DFT results

compound & space group & system & measured & method & remark & result \\
\hline
NbMoCN & R3m & -1% biaxial strain in the (0001) plane & - & DFT-LDA & - & density of states within about 0.2 eV of the Fermi level 0.372 states/eV per atom; mean Fermi velocity 5.408 10⁵ m/s \\
MoVS₂Se₂ & P3m1 & +3% biaxial strain in the (0001) plane, other dimensions held & - & PBE+D3(BJ) & doubtful: the average over energy may be far from the value at the Fermi level itself, and can even change the other way & density of states within about 0.2 eV of the Fermi level 0.291 states/eV per atom; spin polarisation near the Fermi level -53.61 % \\
HfTaN₂ & P6̄m2 & at 6 GPa & - & rSCAN & - & density of states within about 0.2 eV of the Fermi level 0.308 states/eV per atom; mean Fermi velocity 5.072 10⁵ m/s \\
LiCdB₂ & P6̄m2 & at 6 GPa & - & revTPSS & - & density of states within about 0.2 eV of the Fermi level 0.214 states/eV per atom; mean Fermi velocity 8.923 10⁵ m/s \\
Ti2Ga & P63/mmc & at 2.5 GPa & - & DFT-LDA & - & density of states within about 0.2 eV of the Fermi level 1.094 states/eV per atom \\
ordered TiS₁.₅Se₀.₅ & P3m1 & +0.75% biaxial strain in the (0001) plane & - & DFT-LDA & doubtful & density of states within about 0.2 eV of the Fermi level 0.210 states/eV per atom \\
CsCl-type VRu & - & +2% biaxial strain in the (001) plane & - & DFT (PBEsol) & - & density of states within about 0.2 eV of the Fermi level 1.588 states/eV per atom; mean Fermi velocity 2.964 10⁵ m/s; energy relative to the unstrained cell 10.03 meV/atom; mean in-plane stress, positive in tension 5.474 GPa \\
rock-salt chromium nitride & Fm3̄m & - & ordered moment = 2.4 μB (for Cr, in the orthorhombic phase below the Néel point, by neutron diffraction) & DFT (PBEsol) & not the ground state & density of states within about 0.2 eV of the Fermi level 0.901 states/eV per atom; mean Fermi velocity 3.172 10⁵ m/s; spin polarisation near the Fermi level 30.80 %; largest spin moment on one atom 1.387 μB \\
RuCoNiGe₆ & P3m1 & - & - & DFT (PBEsol) & - & density of states within about 0.2 eV of the Fermi level 0.457 states/eV per atom \\
monoclinic barium bismuthate & C2/m & - & - & PBEsol+D3 & doubtful & density of states within about 0.2 eV of the Fermi level 0.042 states/eV per atom \\
Cr3Si-type Ti₃Hg & - & - & - & rVV10 & doubtful: the average over energy may be far from the value at the Fermi level itself, and can even change the other way & density of states within about 0.2 eV of the Fermi level 0.974 states/eV per atom \\
Hg₂AsI & P3m1 & - & - & TPSS & - & density of states within about 0.2 eV of the Fermi level 0.291 states/eV per atom; mean Fermi velocity 6.764 10⁵ m/s \\